Calculated properties

Within TASK, Cs2SrMnI4Br2 [#139] is found to have a calculated band gap Eg of 4.3 eV.
Within HSEsol, BaCu2P4 [#70] is found to have a calculated direct gap Eg,dir of 1.093 eV.
Zn2Pb2Bi3As [#5] was studied in DFT (LDA), where its cell volume per atom equals 31 Å^3/atom.
Within DFT-HSE06, Cd3PbSe4 [Pmmm] (on the lattice of Ca3PbSe4) is found to have a calculated band gap Eg of 0.0 eV.
HfPt2Se5Te [#156] ((0001) in-plane biaxial strain of -1.6%) was studied in vdW-DF3-opt2, where its average DOS within approximately ±0.2 eV of the Fermi level equals 0.176 states/eV per atom, its strain energy per atom equals 5.286 meV/atom and its ⟨σ∥⟩ (tension positive) equals -2.231 GPa.
Within r2SCAN+D3(BJ), Ti2Mo2S5Te3 [#156] is found to have a lattice parameter along the a axis of 3.371 Å, a c of 25.85 Å, a ρ_calc of 5.421 g/cc, a mean nearest-neighbour (NN) spacing of 2.499 Å, a minimum distance from Mo to its nearest neighbors of 2.428 Å and a longest Mo bond length in the first coordination shell of 2.711 Å.
Within DFT-r2SCAN, Na2PbHgCl6 [#146] is found to have an ε(0) of 12.
Within DFT-PBEsol, Ba2ZrNbO6 [Fm-3m] (at 2 GPa) is found to have a cell volume per atom of 14 Å^3/atom.
Sc2TiN2 [#71] was studied in HISS, where its cell volume per atom equals 13 Å^3/atom.
Ta2PtPd [#65] was studied in PET-OMat-S (machine-learned potential) (remark: without LO-TO splitting), where its highest Γ-point phonon frequency equals 194 cm^-1.
Within DFT-r2SCAN, LiAg3I4 [#121] ((001) in-plane biaxial strain of +3%) is found to have a strain energy per atom of 2.562 meV/atom and a ⟨σ∥⟩ (tension positive) of 0.381 GPa.
SrPtAl2Si [#107] was studied in DFT-PBEsol, where its formation enthalpy equals -0.8 eV per atom.
Within PBEsol+SOC, ZrMoNi2Ge4 [P4mm] is found to have a magnetic moment per atom of 0.0 Bohr magnetons per atom.
Within r2SCAN+D3(BJ), BiSbSTe2 [#8] is found to have a mh* (harmonic average over directions) of 0.239 m_0.
Within DFT-r2SCAN, Ge2N2O [#44] ((001) in-plane biaxial strain of +0.8%) is found to have a lattice parameter along the a axis of 3.095 Å, a lattice parameter b of 9.305 Å, a c of 4.844 Å, a ρ_calc of 4.507 g/cc, a mean nearest-neighbour (NN) spacing of 1.792 Å and a minimum distance from Ge to its nearest neighbors of 1.764 Å.
RbK2P [#225] was studied in DFT-r2SCAN, where its conduction-band effective mass equals 0.19 m_0.
Within OFR2, TiRhAl2 [#123] (lattice fixed to that of TiAgAl2) is found to have a calculated band gap Eg of 0.0 eV.
In experiments on KAgC2N2 (P-31c), the refractive index is 1.602 (powder, at 589 nm, along c, grain immersion in index oils). Within DFT-PBEsol, KAgC2N2 [#12] is found to have a ⟨ε∞⟩ of 2.444 and a direction-averaged n(0) of 1.563.
Experimentally, unstrained BeS (F-43m) has a band gap of 5.5 eV. beryllium sulfide (BeS) [#164] ((0001) in-plane biaxial strain of -2%) was studied in GLLB-SC, where its calculated band gap Eg equals 5.5 eV.
Within SevenNet-0+D3(BJ) (machine-learned potential), AsSCl [#11] is found to have a cell volume per atom of 23 Å^3/atom.
Ta3MnRh4 [#139] was studied in DFT-HSE06, where its average DOS within approximately ±0.2 eV of the Fermi level equals 0.539 states/eV per atom, its spin polarization P close to the Fermi level equals -4.18 % and its largest atomic spin magnetic moment equals 4.262 μ_B.
Within DFT (LDA), titanium orthosilicate (TiSiO4) [#82] is found to have a calculated band gap Eg of 4.1 eV.
NbW3 [Fm-3m] was studied in DFT-PBEsol, where its formation enthalpy equals -0.1 eV per atom.
Sr2PdAl3 [#187] was studied in vdW-DF2, where its formation enthalpy equals -0.6 eV per atom.
Cu2ZnCl4 [#111] was studied in DFT-PBEsol, where its formation enthalpy equals -0.7 eV per atom.
Experimentally, CrP (Pnma) has a volume of 12.47 Å³/atom (diffraction). chromium phosphide (CrP) [#109] was studied in HSEsol, where its cell volume per atom equals 11 Å^3/atom.
Within r2SCAN+SOC, TiTaCo2Si2 [Amm2] (-3.6% biaxial strain in the (010) plane) is found to have a cell volume per atom of 13 Å^3/atom.
CdHg2SeTe2 [#119] was studied in DFT-PBEsol (remark: without LO-TO splitting), where its highest Γ-point phonon frequency equals 157 cm^-1.
RbK4AuP2 [#166] was studied in DFT (LDA), where its cell volume per atom equals 28 Å^3/atom.
Ir4NiSi2 [#166] ((0001) in-plane biaxial strain of +1.5%) was studied in DFT-PBEsol (remark: without LO-TO splitting), where its highest Γ-point phonon frequency equals 376 cm^-1.
Within RPA@r2SCAN, NaIrS2 [P-3m1] is found to have a formation enthalpy of -0.9 eV per atom.
Within rev-vdW-DF2, Sn3SiGe4 [#38] ((100) in-plane biaxial strain of +1%) is found to have a cell volume per atom of 29 Å^3/atom.